Simulation summary

compound	symmetry	system	observed	theory	remark	result
TaSrNO2	I4cm, No. 108	-	TaSrNO2 (tetragonal perovskite, I4/mcm): band gap = 2.1 eV (powder, diffuse reflectance)	HSE06 hybrid DFT	-	calculated max. energy gap near EF 2.817 eV; calculated energy gap between occupied and unoccupied states 2.817 eV
InGaP2	P3m1	(11-20) surface, 6.0 Å film	-	r2SCAN meta-GGA	-	specific surface energy 0.71 J m⁻²
Ti2Au	I4/mmm	(001) surface, 22.3 Å film	-	r2SCAN meta-GGA	-	WF 4.17 eV
(10-10)-oriented RhTiAs surface	P-62m, No. 189	22.3 Å slab	-	HSE06 hybrid DFT	-	near-Fermi-level density of states (DOS, window half-width ≈ 0.2 eV) 0.351 states/eV per atom
ordered Sn0.5Si0.375Ge0.125	P3m1, No. 156	-	-	r2SCAN meta-GGA	-	electron effective mass 0.09 m0
Zn3Ir2Ti3	P-62m, No. 189	-	-	rev-vdW-DF2	doubtful: it includes the strain energy of another functional's geometry	ΔEf -0.51 eV per atom
AlAuS2	Ibam, No. 72	-	-	vdW-DF2	-	hole effective mass (harmonic mean over directions) 0.390 m0; Voigt–Reuss–Hill shear modulus 13.69 GPa; VRH-averaged elastic modulus E 34.68 GPa; Hill-averaged Poisson ratio 0.266
ordered Ba0.5Sr0.5	-	(001) film, ~10 Å thick, outermost Sr replaced by La	-	PBEsol+SOC	-	WF 2.45 eV
Zn4MoZr	F-43m, No. 216	-	-	r²SCAN+SOC	doubtful: the average over energy may be far from the value at the Fermi level itself, and can even change the other way	near-Fermi-level density of states (DOS, window half-width ≈ 0.4 eV) 0.582 states/eV per atom
(100)-oriented Al5CuNi2Ti2 surface	P4/mbm, No. 127	8.7 Å slab	-	r2SCAN meta-GGA	-	average nearest-neighbor distance 2.434 Å; film thickness t from the outermost nuclear positions 7.809 Å; minimum interatomic distance 2.306 Å
SnCd3Te4	Pm-3m, No. 221	-	-	DFT (PBEsol)	-	bulk modulus B 55 GPa
RbCl3	P-1	S substituting for Cl (site 2 of 3), 1 in 18	-	PBE0-1/3	-	calculated max. energy gap near EF 3.658 eV; calculated energy gap between occupied and unoccupied states 3.658 eV; total magnetic moment per cell 1 μB; largest atomic spin magnetic moment 0.463 μB
(010)-oriented Al2GaPSb2 surface	Cm, No. 8	6.3 Å slab	-	HSEsol	-	EA 4.82 eV
tetragonal Nb4N3	-	Li-for-Nb substitution (Li(Nb)) (5-fold site), sublattice concentration 1/20	-	DFT (PBEsol)	-	near-Fermi-level density of states (DOS, window half-width ≈ 0.4 eV) 0.417 states/eV per atom
rhombohedral bismuth ferrite	-	Lu-for-Bi substitution (Lu(Bi)), sublattice concentration 1/8	-	HSE06 hybrid DFT	-	calculated max. energy gap near EF 3.373 eV; calculated energy gap between occupied and unoccupied states 3.373 eV; total magnetic moment per cell 0.000 μB; largest atomic spin magnetic moment 4.091 μB
CuAsO2	P-1, No. 2	sheet, number of layers: 1	-	rVV10	-	calculated bandgap energy 1.83 eV